Crystal  Symmetry  Case  Theory  Remark  Result  experiment
SnSiO₄  Cmmm  -  r2SCAN  -  calculated band gap 3.0 eV  -
Ge₂SSe  Pmc2₁  2D sheet, 1L  HSE06@PBE  -  IP 4.9 eV  Ge2SSe (alloy, Pnma): ionisation energy 5.6 eV (XPS)
Li-Ag-Cd compound LiAg₂Cd  -  (110)-oriented film, approximately 9 Å thick  PBEsol  -  a-axis lattice constant 4.534 Å; cell length b 6.426 Å; mean NN distance 2.753 Å; thickness t measured between outermost atomic centres 7.689 Å  -
barium silicide (Ba₂Si)  Fm-3m  -  PET-OMat-S (machine-learned potential)  -  formation energy from the elements -0.3 eV per atom  Ba2Si (Pnma): formation enthalpy -107 kJ/mol (powder, Knudsen effusion vapour pressures)
Sr₄As₂O  -  (100)-oriented film, ca. 7 Å thick, in the ordered crystal's own setting, outermost Sr sites occupied by Ba  r2SCAN  -  vacuum work function 2.6 eV  -
alpha-NaVO₃ (001) surface  -  5.6-Å-thick slab  LDA  -  electron affinity (EA) 4.4 eV  -
W-Cu-Al compound W₂CuAl₅  P4/mmm  aluminum-site indium (In_Al) (next to 6 Al, 2 Cu and 4 W), sublattice concentration 1/20  PET-OMAD-S (machine-learned potential)  -  ΔE_sub 1.2 eV  -
GeBiSbTe₄  P2₁/m  2D sheet, 2-layer-thick film  LDA  -  IP 4.9 eV  -
Mg4SnGeSi2N8  P1  -  PBE  -  excess enthalpy over a mechanical mixture of P21 Mg₂GeSiN₄ and P21 Mg₂SnSiN₄ 5.112 meV atom⁻¹  -
tantalum molybdenum nitride (TaMoN₂)  P-3m1  neutral tantalum vacancy (V_Ta), pure-element reservoirs, 36-atom supercell  PET-OMat-S (machine-learned potential)  -  formation enthalpy 1.8 eV  -
RbBr  Pm-3m  (110) surface, 22.4 Å film  RPBE  -  IP 5.1 eV  -
W₂Mo₂STe₇  Pm  2D sheet, 1L  PBE+D3(BJ)  -  cleavage energy E_cl 0.6 J m⁻²  -
FeCoPt  Imm2  (100) surface, 3.9 Å film  MACE-MPA-0 (machine-learned potential)  -  surface energy σ 2.1 J m⁻²  -
rock-salt BaTe (110) surface  -  12.5-Å-thick slab  PBE  -  IP 3.9 eV  BaTe (cubic, Fm-3m): ionisation energy 4.8 eV (298 K, photoelectric threshold)
SrMgAlTaO₆  F-43m  -  MACE-MPA-0 (machine-learned potential)  -  atomic volume 12 Å^3/atom  -
Ba2ZrTiO6  Fm-3m  neutral Ba interstitial, 30-atom cell, from the pure elements  PBE  doubtful: it includes the strain energy of another functional's geometry  formation enthalpy 13.8 eV  -
tungsten rhenium molybdenum sulfide (WReMoS₆)  -  2D sheet  PET-OMat-S (machine-learned potential)  -  formation energy from the elements -0.7 eV per atom  -
ZrTi4N5  Immm  (001) surface, 22.7 Å film  r2SCAN  -  DOS within ~0.2 eV of E_F 0.422 states/eV per atom  -
rhombohedral Bi₂Se₃  -  2D sheet, 2-layer-thick film  PBEsol+D3  -  electron affinity (EA) 5.1 eV  -
InGa4Sb5  R3m  (11-20) surface, 8.8 Å film  RPBE  -  calculated band gap 0.7 eV  -
Pd-Au-Sn compound PdAuSn₈  C222  -  PBE  -  a-axis lattice constant 6.622 Å; cell length b 11.77 Å; unit cell dimension c 6.540 Å; calculated density 8.168 g cm⁻³; mean NN distance 2.839 Å; minimum interatomic distance 2.825 Å  -
inverse Heusler Mn₂RuSi  -  -  PBE  doubtful  net magnetic moment μ 0.5 μ_B/atom  -
zinc oxide (ZnO)  F-43m  -  LDA  doubtful: it includes the strain energy of another functional's geometry  formation energy from the elements -1.6 eV per atom  ZnO (P63mc): formation enthalpy -348 kJ/mol (298 K)
BN  -  boron-site germanium (Ge_B) in a sheet, sublattice concentration 1/16  RPBE  -  total spin moment m_s of the cell 1 μ_B; maximum spin magnetic moment on a single atom 0.580 μ_B  -